Within HSE06, wolframite-type MgMoO4 is found to have a computed widest DOS gap near the Fermi level E_F of 4.091 eV and a computed HOMO-LUMO energy gap ΔE_HL of 4.091 eV. When MgMoO4 (C2/m) is measured, the optical gap is 4.97 eV (the energy at which the edge's Urbach tails converge, from 100 to 500 K, by optical absorption, on a single crystal).
Within HSE06, MgCd5S6 (R3) is found to have a computed widest DOS gap near the Fermi level E_F of 2.558 eV and a computed HOMO-LUMO energy gap ΔE_HL of 2.558 eV.
Within HSE06, a Lu_Pb center in PbSe2 (I4/mcm) (1 in every 8 substituted) is found to have a computed widest DOS gap near the Fermi level E_F of 0.529 eV and a computed HOMO-LUMO energy gap ΔE_HL of 0.000 eV.
Zr6CI12 (R-3) was studied in TM, where its computed widest DOS gap near the Fermi level E_F equals 1.007 eV and its computed HOMO-LUMO energy gap ΔE_HL equals 0.339 eV.
Hg substituting for Zn in Cu2ZnSiSTe3 (Cm) (1 in 4) was studied in r²SCAN, where its computed widest DOS gap near the Fermi level E_F equals 0.454 eV and its computed HOMO-LUMO energy gap ΔE_HL equals 0.454 eV.
Within HSE06, RbK2TeH (P4/mmm) is found to have a computed widest DOS gap near the Fermi level E_F of 3.510 eV and a computed HOMO-LUMO energy gap ΔE_HL of 3.510 eV.
Within HISS+SOC, an atomically thin sheet of GeTe is found to have a computed widest DOS gap near the Fermi level E_F of 2.397 eV and a computed HOMO-LUMO energy gap ΔE_HL of 2.397 eV.
Within RS-DDH, an Al_Ga center (site 2 of 2) in In2GaN3 (R3) (1 in every 8 substituted) is found to have a computed widest DOS gap near the Fermi level E_F of 1.141 eV and a computed HOMO-LUMO energy gap ΔE_HL of 1.141 eV.